- CdAg in Pm3̄m, no. 221: LDA volume 17.5 Å³/atom [measured: volume = 18.46 Å³/atom (diffraction)]
- SrCdSnH₂ in P3m1, no. 156: MACE-MPA-0 (machine-learned potential) volume 19.1 Å³/atom
- Ge₂SbGaTe₅ in P3m1, no. 156, P3m1 ordered phase, 30% dissimilar pairs: LDA volume 27.3 Å³/atom
- YCrO₃ in Pnma, no. 62: PBE+U (remark: not the ground state) magnetic moment 0.60 μB/atom
- Ta3TiVC5 in I4mm: AM05 calculated band gap 0.00 eV
- WMoSeSTe₂ in P3m1, no. 156, (0001) in-plane biaxial strain of +1.5%: PBE (remark: doubtful: the gap is so narrow that the bands may be crossed or inverted) calculated band gap 0.04 eV
- MoReCo₂P₂ in Pmn2₁, no. 31: PET-OMat-S (machine-learned potential) volume 12.0 Å³/atom
- cubic perovskite SrTiO₃: PBE+U lowest optical phonon at the zone centre (negative if imaginary) 120.2 cm⁻¹